* Tl4V2O7 (P-3m1, No. 164): G0W0 with spin-orbit coupling theoretical band gap 3.9 eV
* Na2O2 (P63/mmc, No. 194): HSE theoretical least direct gap 3.95 eV
* Mg9Se8I2 (P-3m1, No. 164): r²SCAN, of the electrons alone, at long wavelengths refractive index 2.314, birefringence 0.090
* O1-NiO2 (P-3m1): r²SCAN+rVV10 volume 10 Å³ per atom
* Au3Cd5 (I4/mcm): r²SCAN+rVV10 volume 19 Å³ per atom [experiment: volume 19.25 Å³/atom (diffraction)]
* SrLa3Te2 (I4mm): linear response in PBEsol electron-phonon coupling λ 0.57
* RbIn4P2 (I4/mmm): GGA-PBEsol lowest optical vibration at Γ -6 cm⁻¹, highest vibration at Γ, without the longitudinal shift 334 cm⁻¹
* CsNbSe3 (Cmc21): r²SCAN+rVV10 volume 30 Å³ per atom